DFT results

We ran r2SCAN on Cr2Ru in I4/mmm, no. 139 and found that its K_0 is 161 GPa. We ran r2SCAN on CuPtO2 in Pmna and found that its volume is 11.8 Å3/atom. We ran r²SCAN+U on Y3MoO6 in R-3, no. 148 and found that its D_calc is 5.35 g/cc and its energy relative to competing phases is -6 meV atom⁻¹. We ran r²SCAN+U on Ca3Ti5O12 in R-3c, no. 167 and found that its volume is 12.5 Å3/atom. When K2NiF4-type Sr2TiO4 is calculated with HSE06 with spin-orbit coupling, spins along c, the E_inv (HSE06, negative for inverted bands) is 3.66 eV and the bandgap calculated using HSE06 with SOC is 3.50 eV. We ran HSE06 on Er2TeO6 in P4_2/mnm, no. 136 and found that its volume is 13.2 Å3/atom. When BaZn2(AsO4)2 in P21/c is calculated with HSE06, the calculated minimum direct band gap is 5.20 eV and the calculated energy gap including spin-orbit interaction is 5.20 eV. Measurements on ScBO3 (R-3c) find a thermal conductivity of 23 W/(m K) (along c, 300 K, absolute steady-state longitudinal heat flow). When calcite-type ScBO3 (temperature: 300) is calculated with Boltzmann equation in the hybrid HSE06, the average κ_L at 300 K (HSE06, BTE) is 18.42 W/(m·K), the lattice thermal conductivity along the least conductive direction at 300 K (BTE, HSE06) is 17.70 W/(m·K), the anisotropy factor κ_lat(max)/κ_lat(min) at T = 300 K from the BTE with the HSE06 hybrid functional is 1.06, the mean relative phonon linewidth at 300 K (BTE, HSE06) is 1.07 % and the ratio of coherences' conductivity κ_C to total lattice thermal conductivity at 300 K (Boltzmann equation, HSE06) is 2.18 %. When In3VO6 in R3, no. 146 is calculated with r²SCAN+U, the K_0 is 186 GPa. When Li5Ni3N3 in P-62m, no. 189 is calculated with r2SCAN, the ΔR between polarizations at 633 nm is 63 points, the average interband ε_2 from 800 to 2500 nm is 3.1, the spectrally averaged (700–1350 nm) volume-normalised absorption of a small nanosphere in water is 4.5 μm² per μm³ and the spectrally averaged (400–700 nm) volume-normalised absorption of a small nanosphere in water is 17.4 μm² per μm³. We ran r2SCAN on the Ta2NbB2 (310) surface in P4/mbm, no. 127 and found that its workfunction is 4.20 eV. As measured, CsBaBr3 (phase not stated) has a density of 3.8 g/cm³ (single crystal, Eu-doped). We ran r²SCAN+rVV10 on CsBaBr3 in R3c, no. 161 and found that its D_calc is 3.73 g/cc, its energy relative to competing phases is 85 meV atom⁻¹ and its atomisation energy per atom is 3.77 eV atom⁻¹.